Simulation summary

We ran optB88-vdW on CsSiH₂ (C2) and found that its cell volume per atom is 26.4 Å³ per atom.
When strontium gallate (Pnma) is calculated with DFT (PBEsol), the cell volume per atom is 11.0 Å³ per atom. As measured, SrGa2O4 (P21/c) has a volume of 14.42 Å³/atom (diffraction).
When GeSiO4 (Cmmm) (at 4 GPa) is calculated with rigid-ion Morse (force field), the cell volume per atom is 8.8 Å³ per atom.
When Ta5Bi (Cmmm) is calculated with r²SCAN+D3(BJ)-ATM, the cell volume per atom is 18.8 Å³ per atom.
We ran TM on W₃As₄ (I4/mmm) and found that its cell volume per atom is 15.7 Å³ per atom.
We ran DFT (r2SCAN) on NaTlSe₂ (R3m) and found that its cell volume per atom is 25.8 Å³ per atom.
When MgCdZn2S4 (Amm2) is calculated with DFT (LDA), the cell volume per atom is 22.1 Å³ per atom.
We ran DFT (r2SCAN) on TaWMo₄ (Cmmm) (ε_biax = -1% in the (010) plane) and found that its cell volume per atom is 15.8 Å³ per atom.
When PtPdAgSb (F4̄3m) is calculated with vdW-DF3-opt2, the cell volume per atom is 17.3 Å³ per atom.
We ran SevenNet-l3i5 (machine-learned potential) on sodium manganese trichloride (R3̄) (ε_biax = +1.5% in the (112̄0) plane) and found that its cell volume per atom is 24.4 Å³ per atom. Measurements on unstrained NaMnCl3 (R-3) find a volume of 23.36 Å³/atom (diffraction).
We ran MACE-MPA-0+D3(BJ) (machine-learned potential) on CaSc₂ZrO₆ (R3) and found that its cell volume per atom is 12.6 Å³ per atom.
We ran r²SCAN+D4 on CaZnSSe (P-4m2) and found that its cell volume per atom is 26.3 Å³ per atom.
When KLi₂As (Pmmn) is calculated with TM, the cell volume per atom is 22.4 Å³ per atom.
When Ag₂CuAl₃ (P3̄m1) is calculated with DFT (LDA), the cell volume per atom is 14.7 Å³ per atom.
We ran DFT (PBEsol) on wurtzite-kesterite CZSiS and found that its cell volume per atom is 17.5 Å³ per atom. In experiments on Cu2ZnSiS4 (Pmn21), the volume is 18.26 Å³/atom (296 K, diffraction).
When DyYV₂O₈ (I4̄m2) is calculated with DFT (PBEsol), the cell volume per atom is 13.1 Å³ per atom.
When Co₂HfSi₂ (I4/mmm) is calculated with TM, the cell volume per atom is 13.0 Å³ per atom.
We ran DFT (r2SCAN) on Ca₅S₄Se (I4/mmm) and found that its cell volume per atom is 23.8 Å³ per atom.
When ZrSiC₂ (P3m1) is calculated with DFT (LDA), the cell volume per atom is 13.0 Å³ per atom.
We ran SOGGA on MnMoCo₂ (P4/mmm) and found that its cell volume per atom is 11.3 Å³ per atom.
When SrRh₃Sn₂ (P6mm) is calculated with hybrid DFT (HSE06), the cell volume per atom is 20.3 Å³ per atom.
When LaZn₄In (Cmmm) is calculated with r²SCAN+SOC, the cell volume per atom is 19.4 Å³ per atom.
We ran r²SCAN+SOC on Rh₂SbAsSe₂ (P2₁) and found that its cell volume per atom is 19.0 Å³ per atom.
We ran PET-OMAD-S+D3(BJ) (machine-learned potential) on β-indium(II) selenide (uniaxial strain ε = +1% along [112̄0]) and found that its cell volume per atom is 27.6 Å³ per atom.